DFT results

lithium hexafluorotantalate in R-3, #148 was studied in r2SCAN, where its lattice constant a equals 5.125 Å and its lattice constant c equals 13.61 Å. As measured, LiTaF6 (R-3) has a = 5.32, c = 13.618 Å (299 K, synchrotron powder XRD). Rhodium incorporated on the zinc sublattice (Rh_Zn) in gahnite (zinc aluminate) (1 of 8 replaced) was studied in r2SCAN, where its lattice constant a equals 8.112 Å, its mean distance from the doped site to its 4 nearest neighbours equals 2.062 Å and its change in volume per atom equals 1.165 %. Gallium incorporated on the indium sublattice (Ga_In) in CuInSn2 in P4/mmm, #123 (12.5% Ga doping) was studied in r2SCAN, where its lattice constant a equals 3.237 Å, its lattice constant c equals 8.593 Å, its mean distance from the doped site to its 12 nearest neighbours equals 3.336 Å and its change in volume per atom equals -1.157 %. Within r2SCAN+D3(BJ), Br substituting for S in Hf2SSe3 in P2/m (1 in 4) is found to have a lattice constant a of 6.205 Å, a lattice constant b of 3.718 Å, a lattice constant c of 12.88 Å, a mean distance from the doped site to its 3 nearest neighbours of 2.811 Å and a change in volume per atom of 0.573 %.